First-principles data

Q: What does SevenNet-l3i5 (machine-learned potential) give for In3Sb2As (C2221)?
A: The volume is 34 Å³ per atom.

Task: estimate the PBEsol+D3 result for CaCdI4 (C2/m).
Answer: E_f -1.7 eV per atom

Task: estimate the PBEsol result for Hf3Ti2Ga3 (P63/mcm) (-1.6% (0001) biaxial strain).
Answer: calculated bandgap energy 0.0 eV

Task: estimate the PBE+D3(BJ) result for MgZnTe2 (P-4m2).
Answer: effective mass of electrons 0.13 m0

Q: What does PBE give for SrF2 (Pnma) ([001], [010] shear strain component = +1.2%)?
A: The strain energy per atom is 0.041 meV per atom and the tangential stress is 0.071 GPa.

Q: What does SevenNet-0 (machine-learned potential) give for Sn3Ge8Si3 (Cm) (+0.75% uniaxial strain along [001])?
A: The strain energy per atom is 0.179 meV per atom and the σ_uniaxial (tensile > 0) is 0.305 GPa.

Q: What does HSE06@PBE give for Sr2HfSnO6 (P4/mmm)?
A: The calculated Eg (direct) is 4.828 eV.

Task: estimate the LDA result for Zn2Cd3Sn3O8 (C2).
Answer: effective mass of electrons 0.98 m0

Q: What does rSCAN give for SnGeSiN4 (Pm)?
A: The effective mass of electrons is 0.28 m0.

Q: What does PBE give for MgGeN2 (R-3m)?
A: The θD from the mean sound velocity is 792.9 K.

Task: estimate the PBE result for MgH4O2Cl2 (C2/m) (+3.38% shear strain between [001] and [010]).
Answer: lowest ω_opt(Γ) (< 0 if imaginary) 57.04 1/cm, ε∞ (isotropic average) 2.459 and long-wavelength index of refraction (isotropic average) 1.568

Q: What does PBE give for a two-dimensional crystal of SnS (fixed SnSe cell)?
A: The avg. NN distance rNN is 2.579 Å, the thickness between the outermost atoms is 2.762 Å and the S-site bond length averaged over the 5 nearest neighbours is 2.992 Å.

Task: estimate the PBEsol result for Ni2MnGa (Fm-3m) (+1% (001) biaxial strain).
Answer: magnetization M 1.0 Bohr magnetons per atom
Experimentally, unstrained Ni2MnGa (Fm-3m) has a saturation moment per atom of 1.04 μB.

Q: What does MACE-MPA-0 (machine-learned potential) give for Th2Zn17 (R-3m) (remark: without LO-TO splitting)?
A: The ω_max(Γ) is 217 1/cm.

Task: estimate the LDA result for FeB-type TiB (+1% (001) biaxial strain).
Answer: N(E) within ~0.2 eV of EF 0.506 states/eV per atom, strain energy per atom 2.883 meV per atom and mean biaxial stress (tension positive) 5.511 GPa

Q: What does PBEsol give for rutile-type IrO2 (-1.5% (001) biaxial strain)?
A: The N(E) within ~0.2 eV of EF is 0.459 states/eV per atom, the strain energy per atom is 7.639 meV per atom and the mean biaxial stress (tension positive) is -7.549 GPa.

Task: estimate the PBE result for Mg3CdZn2O6 (Cm) (-1% biaxial strain in the (001) plane).
Answer: length of lattice vector a 12.04 Å, b 3.312 Å, lattice constant c 7.977 Å, mass density 4.431 g cm⁻³, avg. NN distance rNN 2.004 Å and shortest O–neighbor distance in the first coordination shell 1.959 Å

Q: What does LDA give for PbSiP2 (P3m1)?
A: The E_f is 0.1 eV per atom.

Q: What does PET-OMAD-S (machine-learned potential) give for TaSiC2 (P63mc)?
A: The lowest ω_opt(Γ) (< 0 if imaginary) is 56.01 1/cm.

Q: What does PBEsol give for Co3RuSi8 (Pmmm)?
A: The N(E) within ~0.4 eV of EF is 0.416 states/eV per atom.

Q: What does PBEsol give for SnSiO4 (P2) (-2% uniaxial deformation along [010])?
A: The calculated bandgap energy is 2.1 eV.

Q: What does PBE give for NbMoO5 (Amm2) (-0.5% uniaxial deformation along [001])?
A: The volume is 14 Å³ per atom.

Q: What does PBE give for B2 TiPd (Pm-3m)?
A: The volume is 16 Å³ per atom.
In the lab, it shows a volume of 16.08 Å³/atom (diffraction).

Task: estimate the PBEsol result for YNaOS (P3m1) (remark: without LO-TO splitting).
Answer: ω_max(Γ) 661 1/cm

Task: estimate the PBE result for ZrZn3 (Pm-3m).
Answer: compression modulus 96 GPa

Task: estimate the rev-vdW-DF2 result for GeS (Cmcm).
Answer: volume 20 Å³ per atom
When GeS (Pnma) is measured, the volume is 20.48 Å³/atom (diffraction).

Q: What does PBE give for NbMn2Al (Fm-3m) (+1% biaxial strain in the (001) plane)?
A: The calculated bandgap energy is 0.0 eV.

Task: estimate the WC result for MgCd5S3Te3 (Pm).
Answer: calculated Eg (direct) 0.616 eV

Task: estimate the r²SCAN result for CrMnSi2 (Pmn21) (fixed TiMnSi2 cell) (remark: doubtful).
Answer: N(E) within ~0.2 eV of EF 0.563 states/eV per atom and spin polarization ratio near the Fermi energy -18.01 %

Task: estimate the PBEsol result for Nb3W3Co6Pt (Cm).
Answer: Pt-site bond length averaged over the 12 nearest neighbours 2.636 Å

Task: estimate the HSE06@PBE result for In2GaAlP4 (Cm).
Answer: calculated bandgap energy 2.0 eV
In the lab, Al0.25Ga0.25In0.5P (alloy, F-43m) shows a band gap of 2.25 eV (disordered alloy, at direct-indirect crossover composition).

Q: What does MACE-MPA-0 (machine-learned potential) give for Cu6TaVSe8 (P-4m2) (+2% (001) biaxial strain)?
A: The strain energy per atom is 4.177 meV per atom and the mean biaxial stress (tension positive) is 1.407 GPa.